Calculated properties

- Hg4Se3Te (R3m): PBEsol compression modulus 48 GPa
- epsilon-InSe, +2.4% uniaxial deformation along [0001], cell otherwise fixed: r²SCAN+D3(BJ) (remark: without LO-TO splitting) top zone-centre optical mode 227 cm⁻¹; vs measured: unstrained InSe (P-6m2): highest zone-centre phonon = 226 cm⁻¹ (Raman scattering)
- aluminum sulfide AlS (Pnnm, No. 58): PBEsol min. optical phonon freq. at Γ (imag. as negative) 71.39 cm⁻¹, average κ_L at 300 K 13.35 W m-1 K-1, direction-averaged lattice contribution to the thermal conductivity at 300 K with every element isotopically pure 13.46 W m-1 K-1
- Fe2Cu3 (I4/mmm): BLYP magnetic moment per atom 1.1 μ_B/atom
- Zr-Rh-Ni compound Zr6RhNi (Pm-3, No. 200): HSE06 min. optical phonon freq. at Γ (imag. as negative) 79.46 cm⁻¹
- Mg-Zr-Ag compound MgZrAg (P4/nmm, No. 129): PBEsol mean atomic volume 20 Å³/atom
- indium gallium aluminum arsenide In3Ga2Al2As7 (R3m, No. 160): r2SCAN formation energy per atom -0.5 eV/atom
- PS2 (P21, No. 4): HSE06+D3(BJ) computed energy gap 2.2 eV
- V-Ta-Nb-Ir compound VTaNbIr (F-43m, No. 216): r²SCAN+SOC formation energy per atom -0.4 eV/atom
- ordered InSe0.25S0.75 (Cm, No. 8), ε_biax = +1% in the (100) plane: HSE06+D3(BJ) min. optical phonon freq. at Γ (imag. as negative) 47.04 cm⁻¹
- Nb-Pt-Al compound NbPtAl2 (P4/mmm, No. 123), +1.5% uniaxial deformation along [001], cell otherwise fixed: HISS density of electronic states g(E) within roughly 0.2 eV on either side of the Fermi level 0.345 states/eV per atom, ⟨v_F⟩ 5.503 10⁵ m/s
- Si2GeSn (P3m1), at 1.5 GPa: HSE06 (remark: doubtful) computed smallest direct gap 0.341 eV
- hafnium tantalum nitride HfTa2N (P4/nmm, No. 129), external pressure of 4 GPa: HSE06 density of electronic states g(E) within roughly 0.2 eV on either side of the Fermi level 0.449 states/eV per atom
- half-Heusler ErPdBi: PBEsol largest single-site spin moment (m_max) 2.578 μB
- Nb2SiSb3 (P-4m2): PBEsol c33 252.1 GPa, c44 67.32 GPa, free-carrier plasma energy averaged over all directions 2.887 eV, in-plane Drude plasma frequency 3.099 eV, ħω_p,c 2.408 eV, ρ × λ (directional average) 28.26 10⁻¹⁶ Ω m²
- CsZnTlF4 (I4mm), +1% uniaxial strain along [001]: HISS+SOC computed smallest direct gap 5.780 eV
- W-Rh compound WRh3 (P63/mmc, No. 194): PBEsol min. optical phonon freq. at Γ (imag. as negative) 110.6 cm⁻¹
- Y-Pd compound YPd (Cmcm, No. 63): r2SCAN min. optical phonon freq. at Γ (imag. as negative) 91.77 cm⁻¹
- La-Fe-Al compound LaFe2Al (R-3m, No. 166): PET-OMat-S (machine-learned potential) c44 21.28 GPa, Poisson's ratio (Hill) 0.314, aggregate compressional wave velocity V_P 4.458 km s⁻¹, shear sound speed (polycrystalline) 2.321 km s⁻¹, Debye temperature from elastic wave velocities 287.4 K
- ordered HgAs1.5P0.5 (Pc, No. 7): PET-OMat-S (machine-learned potential) Hill-averaged shear modulus G_H 18.01 GPa, polycrystalline Young's modulus (Hill) 47.11 GPa, Γ-point frequency of the computational cell's topmost phonon branch 324.0 cm⁻¹, excess enthalpy over a mechanical mixture of Pna21 HgP2 and Pna21 HgAs2 20.53 meV per atom, Poisson's ratio (Hill) 0.308, aggregate compressional wave velocity V_P 3.155 km s⁻¹
- LaPt3 (Pm-3m), on the lattice of LaSn3: SG4 (remark: doubtful) ⟨v_F⟩ 3.167 10⁵ m/s
- HfSn3S6Te2 (P3m1, No. 156): rVV10 (remark: without LO-TO splitting) top zone-centre optical mode 313 cm⁻¹
- Ti-Re-Ni compound Ti3ReNi2 (P4/mmm, No. 123), +3% uniaxial deformation along [100], cell otherwise fixed: HSE06 density of electronic states g(E) within roughly 0.2 eV on either side of the Fermi level 0.709 states/eV per atom, strain energy E_s 12.21 meV per atom, uniaxial stress (tension positive) 9.054 GPa
- InB5P3Sb3 (P3m1): HSE06 computed energy gap 0.0 eV